compound; space group; system; theory; remark; result; observed
NaNO2; Imm2; +1.6% uniaxial strain along [010], other dimensions held; GW (G0W0@PBE); -; calculated lowest direct band-gap energy E_dir 6.810 eV; unstrained NaNO2 (Imm2): optical gap 3.14 eV (293.15 K, optical absorption edge)
fluorite-type Al2Cu; -; -; DFT-PBEsol; -; "unit cell dimension a 5.739 Å; ρ 4.130 g/cm3; mean nearest-neighbour distance 2.485 Å"; Al2Cu (θ, tetragonal, I4/mcm): density 4.34 g/cm³
AgCuBr2; P3m1; -; GFN1-xTB (tight binding); -; lowest optical-branch frequency at the BZ center (negative for an imaginary mode) 33.86 1/cm; -
rhombohedral Al1 Ga1 O3; R3c; -1% uniaxial strain along [1-100]; DFT-PBEsol; -; "E_strained − E_unstrained 0.984 meV per atom; applied uniaxial stress (σ > 0 for tension) -3.473 GPa"; -
hcp Ti; -; +2.4% biaxial strain in the (0001) plane, other dimensions held; DFT (LDA); without LO-TO splitting; maximum zone-center phonon frequency (no LO-TO splitting) 199 1/cm; -
cinnabar CdTe; P3121; -; MACE-MPA-0 (machine-learned potential); -; energy difference ΔE vs. the rock salt (B1) structure -74.27 meV per atom; -
orthorhombic Mo1 Ta1 W1; Fmm2; -; DFT-PBEsol; -; "electronic DOS in a window of about ±0.2 eV centered on the Fermi energy 0.491 states/eV per atom; ⟨vF⟩ 7.486 10⁵ m/s"; -
VN; P63/mmc; +0.5% biaxial strain in the (0001) plane; DFT-PBEsol; -; perpendicular strain ε⊥ along the (0001) normal -0.241 %; -
Mg2SnZnO4; I4mm; at 4 GPa; DFT-PBEsol; -; calculated lowest direct band-gap energy E_dir 2.361 eV; -
trigonal ordered Al0.5Ga0.5P; P3m1; -; GFN1-xTB (tight binding); -; volume 21.9 Å³ per atom; -
C; Fd-3m; -; MACE-MPA-0 (machine-learned potential); -; "modulus of rigidity (Hill average) 401.3 GPa; Young's modulus (Voigt–Reuss–Hill average) 877.0 GPa; single-crystal elastic constant C11 738.2 GPa; single-crystal elastic constant C12 169.2 GPa; single-crystal elastic constant C44 505.3 GPa; isotropic Poisson ratio (VRH) 0.093"; shear modulus 535 GPa (diamond), Young's modulus 1000 GPa (diamond), C11 1076 GPa (diamond, single crystal, 293 K, ultrasonic), C12 124 GPa (single crystal, 300 K), C44 575.8 GPa (diamond, single crystal, 298 K), Poisson's ratio 0.0691 (single crystal)
orthorhombic ordered Ba0.5Sr0.5ZrO3; Pmm2; -1% uniaxial strain along [100]; DFT-PBEsol; -; conduction-band effective mass 0.60 m_e; -
trigonal ordered W0.5Mo0.5SSe; P3m1; -; PBE+D3(BJ); -; volume 18.5 Å³ per atom; -
trigonal Mo1 Si1 Sn1; P3212; -; MACE-MPA-0 (machine-learned potential); -; volume 16.3 Å³ per atom; -
tetragonal Co1 K1 O2; I-4; +1.5% biaxial strain in the (001) plane, other dimensions held; DFT-PBE; -; total magnetic moment per atom 0.00 μ_B/atom; -
In4P2AsSb; Amm2; -; PET-OMat-S (machine-learned potential); -; lowest optical-branch frequency at the BZ center (negative for an imaginary mode) 36.62 1/cm; -